{"formula": "HfMnO4 (010)", "sg": "P2/c", "case": "15.4 Å thick", "xc": "PBEsol", "remark": "not the ground state", "magnetic moment [Bohr magnetons per atom]": 0.50}
{"formula": "Cs3Ag3P2", "sg": "R-3m", "xc": "r2SCAN", "cell parameter a [Å]": 6.398, "unit-cell edge length c [Å]": 21.57}
{"formula": "Ga4AsSb3", "sg": "P-4m2", "case": "Si substituting for Ga (next to 2 As and 2 Sb), 1 in 16", "xc": "r2SCAN", "cell parameter a [Å]": 4.278, "unit-cell edge length c [Å]": 11.95, "average nearest-neighbor distance at the 4-coordinate dopant site [Å]": 2.534, "atomic volume change ΔΩ/Ω_0 [%]": 0.292}
{"formula": "Pd4Pt2Ge3", "sg": "Amm2", "xc": "r2SCAN", "formation energy per atom [eV atom⁻¹]": -0.51}
{"formula": "perovskite ZnGeO3", "sg": "Pnma", "xc": "MACE-MPA-0 (machine-learned potential)", "volume [Å³ per atom]": 9.7}
{"formula": "BaRh2Sn (10-10)", "sg": "P6_3/mmc", "case": "3.9 Å thick", "xc": "r2SCAN", "surface energy γ [J m⁻²]": 1.23}
{"formula": "InSbSSe2", "case": "neutral selenium vacancy (VSe) (next to 3 Sb) in a sheet, supercell of 35 atoms", "xc": "HSE12", "remark": "doubtful", "CBM depth below vacuum [eV]": 4.26}
{"formula": "LiH3O2", "sg": "C2/m", "xc": "HSE03", "computed largest eigenvalue gap in the neighborhood of the Fermi level [eV]": 6.545, "computed gap between the highest occupied and lowest unoccupied levels [eV]": 6.545}
{"formula": "La2AuGa7", "sg": "P-4m2", "xc": "TASK", "density of electronic states g(E) within roughly 0.4 eV on either side of the Fermi level [states/eV per atom]": 0.230}
{"formula": "Sc2NiGa (110)", "sg": "P4/mmm", "case": "6.8 Å thick", "xc": "r2SCAN+rVV10", "remark": "doubtful", "density of electronic states g(E) within roughly 0.2 eV on either side of the Fermi level [states/eV per atom]": 0.644}
{"formula": "fergusonite yttrium niobate", "sg": "C2/c, no. 15", "case": "manganese-on-yttrium substitution, 1/4 substitution", "xc": "HSE06", "computed largest eigenvalue gap in the neighborhood of the Fermi level [eV]": 2.845, "computed gap between the highest occupied and lowest unoccupied levels [eV]": 2.845, "total spin moment m_s of the cell [μB]": 4, "highest spin magnetic moment among all atomic sites [μB]": 3.762, "expt.": "undoped YNbO4 (monoclinic fergusonite, C2/c): band gap 4.55 eV (powder, UV-vis diffuse reflectance)"}
{"formula": "SrAs", "sg": "Immm", "xc": "HSE06", "computed largest eigenvalue gap in the neighborhood of the Fermi level [eV]": 0.406, "computed gap between the highest occupied and lowest unoccupied levels [eV]": 0.406}